Simulation summary

1. tetragonal Rb2MoF4Br2 (I4/mmm, no. 139): r²SCAN+rVV10 mean atomic volume 23 Å^3/atom
2. beta-SeO2 (Pmc21): r²SCAN+rVV10 ΔH_f -0.8 eV per atom; vs experimental value: SeO2 (tetragonal, P42/mbc): formation enthalpy = -225.4 kJ/mol (298.15 K)
3. rhombohedral Sr3SeO6 (R-3, no. 148): PET-OMat-S+D3(BJ) (machine-learned potential) Hill shear modulus 36.22 GPa, Hill-averaged Young's modulus 97.77 GPa, elastic constant C11 180.7 GPa, elastic constant C12 81.74 GPa, elastic constant C13 68.52 GPa, elastic constant C33 178.5 GPa
4. monoclinic Cu2HgCl2Br2 (C2, no. 5): r²SCAN mean atomic volume 26 Å^3/atom
5. hexagonal Li6PN (P-6m2, no. 187), superlattice period 1 + 1: HSE06 ΔH_f -0.5 eV per atom
6. monoclinic V2NbC2 (C2/c, no. 15): r²SCAN+SOC mean atomic volume 11 Å^3/atom
7. cubic perovskite BaNbO3 (Pm-3m, no. 221): MACE-MPA-0 (machine-learned potential) frequency of the lowest Γ-point optical mode (negative values denote imaginary frequencies) 113.0 1/cm
8. tetragonal Ga5PAs4 (I-4, no. 82): r²SCAN+SOC mean atomic volume 22 Å^3/atom
9. rhombohedral CaSnO3 (R-3, no. 148): PBEsol mean atomic volume 13 Å^3/atom; vs experimental value: volume = 13.29 Å³/atom (diffraction)
10. Ru4NiPt3P4 (P-43m): LDA (remark: doubtful: it includes the strain energy of another functional's geometry) ΔH_f -0.5 eV per atom
11. cubic Na4Ca4AsP3 (P-43m, no. 215): PBEsol average high-frequency dielectric constant 6.194, static refractive index n(0) averaged over directions 2.489, optical birefringence (extraordinary minus ordinary) 0.000
12. rhombohedral TaMo6 (R-3m, no. 166), +2% (0001) biaxial strain: PBEsol mean atomic volume 16 Å^3/atom
13. cubic TiRu6Rh (Fm-3m, no. 225): PBEsol (remark: without LO-TO splitting) highest-frequency Γ mode without LO–TO splitting 237 1/cm
14. LaZnAl (Imm2), +1% biaxial strain in the (001) plane: r²SCAN maximum first-shell bond length around zinc 2.957 Å, strain along the (001) plane normal -0.889 %
15. hexagonal Li3Zn (P-6m2, no. 187): r²SCAN in-plane ρ_0 × λ (⊥ c) 8.581 10⁻¹⁶ Ω m², ρλ figure of merit for c-axis transport 12.05 10⁻¹⁶ Ω m²
16. tetragonal Ti2Al (I4/mmm, no. 139): PET-OMAD-S (machine-learned potential) mean atomic volume 16 Å^3/atom